Simulation summary

Sc₅Ni₂In₄ (#55); DFT-PBE; mean atomic volume 20.1 Å³ per atom
ZnTe (#181), +1.5% biaxial strain in the (0001) plane; MACE-MPA-0 (machine-learned potential); mean atomic volume 27.0 Å³ per atom [experiment: unstrained ZnTe (F-43m): volume = 28.22 Å³/atom (diffraction)]